{"compound": "rutile-type ZrO2", "method": "GW (G₀W₀@r²SCAN)", "calculated VBM–CBM gap [eV]": 5.34, "measured": "ZrO2 (P21/c): band gap 5.5 eV"}
{"compound": "FePt4Ni4", "space_group": "I4/mmm", "method": "DFT-r2SCAN", "calculated VBM–CBM gap [eV]": 0.00}
{"compound": "K2NaScF6", "system": "(100)-oriented slab, about 12 Å thick, with H for the outermost F", "method": "DFT (LDA)", "calculated VBM–CBM gap [eV]": 2.94}
{"compound": "BaYLiSe3", "space_group": "P21/m", "method": "RS-DDH", "calculated VBM–CBM gap [eV]": 2.37}
{"compound": "Y8C2BiSb3", "space_group": "Amm2", "method": "DFT-HSE06", "calculated VBM–CBM gap [eV]": 0.00}
{"compound": "Ag2In", "system": "(001)-oriented slab, about 12 Å thick ({0001} on the underlying hexagonal axes), with Ga for the outermost In", "method": "DFT-PBEsol", "calculated VBM–CBM gap [eV]": 0.00}
{"compound": "Ti2Sn(0 0 1) surface", "space_group": "I4/mmm", "system": "9.0 Å film", "method": "r²SCAN+SOC", "calculated VBM–CBM gap [eV]": 0.00}
{"compound": "Rb2NaIrBr6(10-10) surface", "space_group": "P-3m1", "system": "12.7 Å film", "method": "DFT-HSE06", "calculated VBM–CBM gap [eV]": 3.33}